Computed values

* antiperovskite Yb3SnO (Pm-3m): r2SCAN+rVV10 volume 21.2 Å³/atom; vs lab value: volume = 22.63 Å³/atom (diffraction)
* Mg-doped CuGaO2 (10^20.1 cm⁻³) grown at 1100 °C with an anion share of 0.8 and a Cu share of 1: r2SCAN (remark: in holes, at the solubility limit) log10 of the doping limit per cm³ 21.50